Calculated properties

Experimentally, AlSb (sphalerite, F-43m) has a band gap of 1.58 eV (300 K, indirect). r2SCAN0 predicts that wurtzite AlSb (P63mc) has a computed electronic band gap of 2.56 eV. Experiment gives YB2 (P6/mmm) a volume of 11.98 Å³/atom (diffraction). r2SCAN gives AlB2-type yttrium diboride an average volume per atom of 12.1 Å3/atom. PBEsol predicts that tetragonal NaGe5 (P-42_1m, tetragonal) (+2% uniaxial strain along [110]) (remark: doubtful) has an energy relative to the unstrained structure of 3.206 meV per atom. rigid-ion Morse (force field) predicts that orthorhombic Zn2SnO4 (dizinc stannate) (Pbam, orthorhombic) (+1% biaxial strain in the (001) plane) has an average volume per atom of 11.5 Å3/atom. revPBE gives a two-dimensional crystal of WS2 (tungsten(IV) sulfide) a computed direct band gap of 1.766 eV. PBEsol predicts that NbRu2Co (P4/mmm) has a frequency of the lowest Γ-point optical mode (negative values denote imaginary frequencies) of 144.5 cm-1. Measurements on Sc2O3 (cubic, Ia-3) find a density of 3.864 g/cm³ (298 K). PBE predicts that rhombohedral Sc2O3 (scandium sesquioxide) (R-3c, rhombohedral) has a calculated density of 3.830 g/cc, a mean nearest-neighbour distance of 2.079 angstrom, an a-axis length of 5.372 angstrom, a lattice constant c of 14.36 angstrom and a mean bond length between the Sc site and its 6 nearest neighbours of 2.147 angstrom. PBEsol gives rhombohedral LiAu3MnBe3 (R3, rhombohedral) a formation enthalpy of -0.11 eV per atom.